| Compound | Symmetry | Case | Method | Remark | Result | measured |
|---|---|---|---|---|---|---|
| ScLiS$_{2}$ | #166 | +0.75% uniaxial strain along [1-100] | PBEsol | - | shear modulus (VRH average) 39.58 GPa; polycrystalline Young's modulus (Hill) 96.92 GPa; E$_{strain}$ 0.358 meV per atom; σ$_{uniaxial}$ (tensile > 0) 0.945 GPa; VRH Poisson's ratio 0.224 | - |
| cubic GaP | - | at 0.5 GPa | PBEsol | without LO-TO splitting | maximum zone-center phonon frequency (no LO-TO splitting) 359 cm-1 | GaP (F-43m) at ambient pressure: highest zone-centre phonon = 364.2 cm⁻¹ (far-infrared ellipsometry) |